DFT results

According to DFT-PBE, a two-dimensional structure of ordered ReS1.5Se0.5 (fixed W2S3Se cell) has an average nearest-neighbor distance of 2.424 Å, an out-of-plane distance between the outermost atoms of 3.399 Å and a Re-site bond length averaged over the 6 nearest neighbours of 2.459 Å. According to PW91, cubic MgW2 (space group No. 227) has a ν_VRH of 0.327, a longitudinal wave speed cL in a polycrystal of 4.697 km s⁻¹, a transverse sound velocity vt of the polycrystalline aggregate of 2.380 km s⁻¹ and a Debye temperature from elastic constants of 301.0 K. According to DFT-PBEsol, tetragonal Mn3FeNi4 (space group No. 123) (ε_biax = +2% in the (001) plane) has a net magnetization of 2.0 μB per atom. According to DFT (LDA), ZnSnN2 (space group R3m) (remark: doubtful: it includes the strain energy of another functional's geometry) has a formation energy from the elements of -0.1 eV/atom. According to PBE+U, K2FeAlF7 (space group Imma) has an average volume per atom of 15 Å^3/atom. At the B3LYP level, chalcostibite-type CuSbSe2 shows a computed Eg of 1.6 eV. Experiment gives CuSbSe2 (Pnma) an optical gap of 1.04 eV (taken as an indirect gap, at an unstated temperature, by diffuse reflectance, on a powder). At the DFT (LDA) level, orthorhombic PdPt2Ni9 (space group No. 65) shows a net magnetization of 0.6 μB per atom. At the DFT-PBE level, tetragonal PbSrTi2O6 (space group No. 121) (fixed PbSrSn2O6 cell) (remark: doubtful) shows a hole effective mass (harmonic mean over directions) of 1.712 m_0. At the DFT-PBE level, trigonal Ge3C (space group No. 156) (ε_biax = +1.6% in the (0001) plane) shows a density of electronic states g(E) within roughly 0.2 eV on either side of the Fermi level of 0.172 states/eV per atom, an energy difference ΔE with respect to the unstrained lattice of 4.858 meV per atom and an average in-plane stress (tensile positive) of 2.799 GPa. At the DFT-PBE level, monoclinic Sr4ScNbO8 (space group No. 12) (remark: doubtful) shows a hole effective mass (harmonic mean over directions) of 1.809 m_0. At the DFT-PBE level, hexagonal MgCd2S3 (space group No. 186) (ε_biax = +2% in the (10-10) plane) shows an effective mass of electrons of 0.17 m_0. At the LAK level, monoclinic Ag6STeI2 (space group No. 5) (uniaxial strain ε = -2.25% along [001]) shows a computed direct band gap of 1.210 eV. According to DFT-PBEsol, cubic LiTi2S4 (space group No. 227) has a computed Eg of 0.0 eV. According to DFT (LDA), GaAl2As2Sb (space group P3m1) has an average volume per atom of 24 Å^3/atom. According to DFT (LDA), rhombohedral ordered Zn0.5Hg0.5Te (space group No. 160) (ε_biax = +2% in the (0001) plane) (remark: without LO-TO splitting) has a highest phonon wavenumber at q = 0 (without LO–TO splitting) of 182 cm⁻¹. According to SevenNet-l3i5 (machine-learned potential), HfSnSi2O8 (space group I-4m2) has a formation energy from the elements of -2.6 eV/atom. According to DFT-PBEsol, monoclinic HfZr5N6 (space group No. 8) (-2.4% (001) biaxial strain, out-of-plane dimension fixed) has an average nearest-neighbor distance of 2.217 Å, a minimum first-shell distance around Zr of 2.218 Å and a maximum first-shell bond length around zirconium of 2.293 Å. At the DFT-PBE level, PtNi2 (space group P-3m1) shows a net magnetization of 0.6 μB per atom. At the r2SCAN+D4 level, rock-salt GdBi shows a net magnetization of 3.5 μB per atom. According to MACE-MPA-0 (machine-learned potential), hexagonal TaAlCo6 (space group No. 187) (remark: without LO-TO splitting) has a highest phonon wavenumber at q = 0 (without LO–TO splitting) of 325 cm⁻¹. At the DFT (r2SCAN) level, hexagonal MgGdGa (space group No. 189) shows an average volume per atom of 23 Å^3/atom. According to MACE-MPA-0 (machine-learned potential), hexagonal MgGeN2 (space group No. 187) (remark: without LO-TO splitting) has a highest phonon wavenumber at q = 0 (without LO–TO splitting) of 641 cm⁻¹. According to DFT-PBEsol, trigonal Ge6O (space group No. 162) (at 20 GPa) has an average volume per atom of 14 Å^3/atom. At the PET-OMat-S (machine-learned potential) level, monoclinic HfTi2NiSi4 (space group No. 6) (at 20 GPa) shows an average volume per atom of 13 Å^3/atom.